Computed values

Q: What does PBEsol give for Zr₃IrCo₂ in No. 164 (remark: not the ground state)?
A: The ΔHf is -0.48 eV atom⁻¹.

Q: What does HSE12 give for SrCaTi4O10 in P1 (-2% biaxial strain in the (100) plane)?
A: The calculated bandgap energy is 5.10 eV.

Q: What does PET-OMat-S (machine-learned potential) give for ZrCu₂Ni₂In in No. 115?
A: The ΔHf is -0.28 eV atom⁻¹.

Q: What does PBEsol give for Lu4AsP3 in Pm-3m?
A: The isotropic shear modulus μ (Hill approximation) is 67.83 GPa, the Young's modulus (Voigt–Reuss–Hill average) is 163.5 GPa, the C11 is 231.5 GPa, the C12 is 22.79 GPa, the C44 is 50.49 GPa and the ν (Hill average) is 0.205.

Q: What does PBEsol give for ZnGeN₂ in No. 160?
A: The wavenumber of the lowest-lying optical phonon at the Brillouin zone centre (negative if imaginary) is 119.2 cm⁻¹.

In experiments on unstrained CsScH2P2O8 (P21/c), the volume is 12.88 Å³/atom (295 K, diffraction).
Q: What does r2SCAN+D3(BJ) give for CsScH₂P₂O₈ in No. 14 (uniaxial [100] strain of +4.5%)?
A: The mean atomic volume is 13.0 Å3/atom.

Q: What does rMS-RPBEl give for Ti4Ga2GeC in P-3m1?
A: The electronic density of states near the Fermi level (within about 0.2 eV) is 0.647 states/eV per atom.

Q: What does PET-MAD-S 1.6 (machine-learned potential) give for Fr4Mg2Se3O in Cm?
A: The wavenumber of the lowest-lying optical phonon at the Brillouin zone centre (negative if imaginary) is 11.43 cm⁻¹.